DFT results

| crystal | symmetry | system | measured | theory | remark | result |
|---|---|---|---|---|---|---|
| AlB₄N₅ | I4̄m2, No. 119 | -1.5% biaxial strain in the (001) plane | - | HSE06+BSE | - | binding energy of the lowest direct exciton 0.381 eV; refractive index at 589 nm with excitons 2.144 |
| GaB₃Sb₂As₂ | Cm, No. 8 | -1% uniaxial strain along [010] | - | r²SCAN | doubtful: differences from other cells or methods may come from unequal k-meshes, smearings or other settings; without LO-TO splitting | highest zone-center phonon 620 cm-1 |
| Fe₂PdPtNi₄B₄ | Amm2, No. 38 | - | - | HSE06 | - | density of states within about 0.4 eV of the Fermi level 0.334 states/eV per atom; spin polarisation near the Fermi level -24.16 %; largest spin moment on one atom 3.236 μB |
| 9R-BaRuO3 | R-3m | -0.8% uniaxial strain along [0001] | - | SOGGA11 | - | density of states within about 0.4 eV of the Fermi level 0.579 states/eV per atom; energy relative to the unstrained cell 0.512 meV/atom; uniaxial stress, positive in tension -1.574 GPa |
| Pb₂MnO₂Cl₂ | I4/mmm, No. 139 | - | - | r2SCAN+rVV10 | - | density of states within about 0.2 eV of the Fermi level 0.086 states/eV per atom; spin polarisation near the Fermi level 26.63 %; largest spin moment on one atom 4.166 μB |
| ordered Si₀.₅Sn₀.₅ | P6₃mc, No. 186 | -1% biaxial strain in the (0001) plane | - | r²SCAN | without LO-TO splitting | highest zone-center phonon 357 cm-1 |
| VAgGa2 | P4/mmm | - | - | r2SCAN+D3(BJ)-ATM | - | resistivity times mean free path, ρλ (along c) 17.46 10⁻¹⁶ Ω m² |
| YCu₃Zn₂ | Cmmm, No. 65 | - | - | r²SCAN | - | volume 15.3 Å³/atom |
| MnP-type WP | Pnma | +4.5% biaxial strain in the (001) plane, other dimensions held | - | PBEsol | - | density of states within about 0.2 eV of the Fermi level 0.500 states/eV per atom; energy relative to the unstrained cell 77.49 meV/atom; mean in-plane stress, positive in tension 17.21 GPa |
| ordered SnS₀.₅Te₁.₅ | Cm, No. 8 | - | - | SCAN+rVV10 | - | density of states within about 0.2 eV of the Fermi level 0.071 states/eV per atom |
| HfAl2 | P6/mmm | - | - | r²SCAN | - | formation energy -0.39 eV/atom |
| YPdZn | Cmcm, No. 63 | - | - | PET-OMAD-S (machine-learned potential) | - | lowest optical phonon at the zone centre (negative if imaginary) 88.78 cm⁻¹ |
| Ta₃N | P6̄m2, No. 187 | - | - | r²SCAN | - | formation energy -0.49 eV/atom |
| ordered Cd₀.₅Zn₀.₅S₀.₅Se₀.₅ | P4̄m2, No. 115 | - | - | AM05 | - | volume 24.2 Å³/atom |
| ScTaGa | P4/nmm | - | - | PBEsol | - | bulk modulus 113 GPa |
| SrAlInSnO₆ | R3, No. 146 | +1% biaxial strain in the (11-20) plane | - | r²SCAN | without LO-TO splitting | highest zone-center phonon 596 cm-1 |
| VPd | Pmma, No. 51 | - | - | LDA | - | density of states within about 0.2 eV of the Fermi level 1.178 states/eV per atom; mean Fermi velocity 2.821 10⁵ m/s |
| GaSb | P4₂/mnm, No. 136 | - | GaSb (zincblende, F-43m): band gap = 0.81 eV (4 K) | HSE06 | - | calculated band gap 0.70 eV |
| ordered NaBr₀.₅Cl₀.₅ | P4/nmm, No. 129 | 2 + 2 superlattice | - | AM05 | - | volume 25.3 Å³/atom |
| CaMgSi | P4/nmm, No. 129 | - | - | PBEsol | - | density of states within about 0.2 eV of the Fermi level 0.127 states/eV per atom; shear modulus (Hill average) 36.85 GPa; Young's modulus (Hill average) 89.18 GPa; elastic constant C11 104.3 GPa; elastic constant C12 16.84 GPa; elastic constant C13 31.47 GPa |
| stannite Cu₂CdGeS₄ | - | - | - | TASK | - | hole mass (harmonic mean over directions) 0.529 m_e |
| MgTaN₂ | I4₁/amd, No. 141 | - | - | SG4 | without LO-TO splitting | highest zone-center phonon 592 cm-1 |
| GeSi₂ | I4̄m2, No. 119 | +1.2% uniaxial strain along [001] | - | PBE0 | - | calculated smallest direct gap 1.943 eV |
| ordered In₀.₅Ga₀.₅As₀.₂₅Sb₀.₇₅ | Pmm2, No. 25 | +1% biaxial strain in the (100) plane | - | SG4 | - | volume 30.2 Å³/atom |